HfZr2Pt3Ni3Zn3 (Imm2) / r²SCAN+rVV10 / density of states N(E) averaged over approximately EF ± 0.4 eV: 0.595 states/eV per atom
In3GaAlN5 (R3m), +1.5% biaxial strain in the (10-10) plane / PET-OMat-S (machine-learned potential) / mean atomic volume: 14.4 A^3/atom
AlCdAsSe (R3m) / PET-OMAD-S (machine-learned potential) / c44: 22.44 GPa / VRH Poisson's ratio: 0.311 / vL (polycrystal): 4.369 km/s / shear sound speed (polycrystalline): 2.287 km/s / Debye characteristic temperature from elastic data: 260.1 K
BaIn2SnO6 (barium indium tin oxide) (R3) / PBEsol / softest optical mode frequency at q = 0 (negative if unstable): 91.59 cm^-1
MnWF6 (R-3) / r²SCAN / formation energy: -2.70 eV/atom
SrCO3 (strontium carbonate) (Imm2) / PBEsol (remark: without LO-TO splitting) / ω_max(Γ): 1444 cm^-1; vs observed: SrCO3 (Pnma): highest zone-centre phonon = 1546 cm⁻¹ (298 K, Raman spectroscopy)
Al2Na2SSe3 (C2) / PBEsol (remark: without LO-TO splitting) / ω_max(Γ): 425 cm^-1
CaF2-type platinum dialuminide, +3.38% shear strain between [001] and [110] / vdW-DF-cx / softest optical mode frequency at q = 0 (negative if unstable): 232.8 cm^-1
HfScB4 (hafnium scandium boride) (P6/mmm) / PET-OMAD-S (machine-learned potential) / c44: 193.0 GPa / VRH Poisson's ratio: 0.129 / vL (polycrystal): 7.831 km/s / shear sound speed (polycrystalline): 5.110 km/s / Debye characteristic temperature from elastic data: 779.6 K
MnSi (manganese silicide) (Pm-3m) / HSE06 (remark: doubtful: it includes the strain energy of another functional's geometry) / formation energy: 0.60 eV/atom; vs observed: MnSi (P213): formation enthalpy = -14.48 kcal/mol (298 K)
intermetallic Hf8CoRhZn2 (I4/mmm) / r²SCAN / density of states N(E) averaged over approximately EF ± 0.4 eV: 0.584 states/eV per atom / spin polarisation of the electronic states near the Fermi level: -6.16 % / ω_max(Γ) of the simulation cell: 174.8 cm^-1 / highest spin moment of any atom: 1.456 μB / Hf4RhZn–Hf4CoZn mixing energy (P4/mmm endmembers as reference): -19.50 meV atom⁻¹
intermetallic ZrPdIn5 (P4/mmm) / r²SCAN / phonon-limited in-plane resistivity ρab at 300 K: 31.96 micro-ohm cm / phonon resistivity ρph parallel to c at T = 300 K: 68.05 micro-ohm cm / electron-phonon coupling constant λ: 0.769 / average distance an electron travels between collisions at 300 K: 4.580 nm
In2Ga6Se7S (P3m1), -0.5% biaxial strain in the (0001) plane / r²SCAN+D3(BJ) (remark: without LO-TO splitting) / ω_max(Γ): 322 cm^-1
Cs2CdO2 (cesium cadmium oxide) (I4/mmm) / PET-OMat-S (machine-learned potential) / mean atomic volume: 30.2 A^3/atom
intermetallic Ru3IrNi2 (P3m1) / PET-OMat-S (machine-learned potential) / c44: 98.08 GPa / VRH Poisson's ratio: 0.292 / vL (polycrystal): 5.758 km/s / shear sound speed (polycrystalline): 3.121 km/s / Debye characteristic temperature from elastic data: 439.9 K
Li2TaNbO6 (lithium tantalum niobium oxide) (Amm2) / vdW-DF2 / mean atomic volume: 14.8 A^3/atom